Sr3NF3 (#11), at the lattice parameters of Ba3NF3; DFT-HSE06; calculated band gap 2.39 eV
V2Al3 (C2/m), +1% uniaxial strain along [001]; DFT-HSE06; calculated band gap 0.00 eV
AgMg2AlTe4 (#121), P = 1.5 GPa; MVS; calculated band gap 2.93 eV
Nb4ZnGeC2 (P-6m2); rSCAN; calculated band gap 0.00 eV
CaPd2Sn (#123); DFT-HSE06; calculated band gap 0.00 eV
Zr4GaO2S (#187), at the lattice parameters of Zr4GaN2S; revTPSS; calculated band gap 0.00 eV
ordered Mg0.5Zn0.5O (#129), 4/4 SL; DSH; calculated band gap 4.68 eV; vs experiment: Mg0.5Zn0.5O (alloy, P63mc): band gap 4.5 eV (film)
MgAg2GeSe4 (#82), +1.6% strain along the [100] axis, no transverse cell relaxation; B1WC; calculated band gap 1.48 eV